{"compound": "Au2YMg", "space_group": "Fm-3m", "method": "SCAN", "volume [Å³/atom]": 20.1}
{"compound": "ordered AgGa2.5Al0.5", "space_group": "I4/mmm", "method": "r2SCAN", "volume [Å³/atom]": 17.3}
{"compound": "CuAcF6", "space_group": "C2/m", "system": "at p = 2.5 GPa", "method": "HSE06", "longest distance from Ac to its first shell of neighbours [Å]": 2.687, "change in volume [%]": -2.300}
{"compound": "B7NAs6", "space_group": "R3", "method": "r2SCAN", "energy of formation [eV/atom]": -0.07}
{"compound": "ordered Ta0.5Nb0.5GeSi", "space_group": "Amm2", "method": "r2SCAN+SOC", "density of states within about 0.2 eV of the Fermi level [states/eV per atom]": 0.278}
{"compound": "TiLuNO2", "space_group": "I2_12_12_1", "method": "r2SCAN", "energy of formation [eV/atom]": -2.95}
{"compound": "NaTlZnS2", "space_group": "C2/m", "method": "PBEsol", "bulk modulus [GPa]": 25}
{"compound": "ordered Ge0.25Si0.75C", "space_group": "P-4m2", "system": "under uniaxial strain of +3% in the [001] direction", "method": "PBEsol", "static permittivity": 10.7}
{"compound": "AlW", "space_group": "I4_1/amd", "method": "PET-OMAD-S (machine-learned potential)", "volume [Å³/atom]": 15.0}
{"compound": "Al2GaN3", "space_group": "P-3m1", "system": "at p = 4 GPa", "method": "r2SCAN", "lowest optical phonon at the zone centre (negative if imaginary) [cm⁻¹]": 171.9, "mean lattice thermal conductivity at 300 K [W/(m K)]": 26.01, "lattice thermal conductivity across the c axis at 300 K [W/(m K)]": 27.20, "lattice thermal conductivity along the c axis at 300 K [W/(m K)]": 23.64, "mean lattice thermal conductivity at 300 K with a single isotope of each element [W/(m K)]": 26.21}
{"compound": "Zr2Si", "space_group": "I4/mcm", "method": "r2SCAN", "volume [Å³/atom]": 19.4, "experiment": "volume = 19.39 Å³/atom (diffraction)"}
{"compound": "Nb3HfS8", "space_group": "C2/m", "method": "r2SCAN", "remark": "doubtful: it includes the strain energy of another functional's geometry", "energy of formation [eV/atom]": -1.32}
{"compound": "MgKRbH4", "space_group": "I4mm", "method": "PET-OMAD-S (machine-learned potential)", "shear modulus (Hill average) [GPa]": 15.60, "Young's modulus (Hill average) [GPa]": 37.26, "elastic constant C11 [GPa]": 54.90, "elastic constant C12 [GPa]": 7.56, "elastic constant C13 [GPa]": 7.58, "elastic constant C33 [GPa]": 32.59}
{"compound": "BN", "space_group": "P-6m2", "system": "+0.5% uniaxial strain along [0001]", "method": "r2SCAN+rVV10", "calculated band gap [eV]": 4.87, "experiment": "unstrained BN (P-6m2): optical gap = 6.04 eV (deep-UV cryogenic micro-photoluminescence of the exciton)"}
{"compound": "Ga2Ba2O5", "space_group": "C2/m", "method": "PBEsol", "bulk modulus [GPa]": 99}
{"compound": "body-centered cubic V", "system": "under uniaxial strain of -1.5% in the [111] direction", "method": "PBEsol", "resistivity times mean free path, ρλ (along c) [10⁻¹⁶ Ω m²]": 3.379, "energy relative to the unstrained cell [meV/atom]": 0.536, "uniaxial stress, positive in tension [GPa]": -0.849}
{"compound": "Mg2Si2Bi3Sb", "space_group": "C2", "method": "PBEsol", "volume [Å³/atom]": 32.0}
{"compound": "Al6ZnMg2", "space_group": "C2/m", "method": "r2SCAN", "volume [Å³/atom]": 18.1}
{"compound": "Cu2VMoGe4", "space_group": "P4mm", "method": "PET-OMAD-S (machine-learned potential)", "bulk modulus [GPa]": 150}
{"compound": "AgAsO3", "space_group": "C2/m", "method": "r2SCAN", "mean distance from As to its 6 nearest neighbours [Å]": 1.848}
{"compound": "In5Ga2P5As2", "space_group": "R3m", "method": "PET-MAD-S 1.6 (machine-learned potential)", "bulk modulus [GPa]": 64}
{"compound": "CuNaSe", "space_group": "P6_3/mmc", "method": "HSE06", "volume [Å³/atom]": 20.4, "experiment": "CuNaSe (P4/nmm): volume = 19.11 Å³/atom (diffraction)"}
{"compound": "CoC2N2SeS", "space_group": "Cm", "method": "rVV10", "remark": "doubtful; without LO-TO splitting", "top optical phonon [cm-1]": 2111}
{"compound": "GaNiPd2", "space_group": "P4/mmm", "method": "WC", "net moment [μB/atom]": 0.15}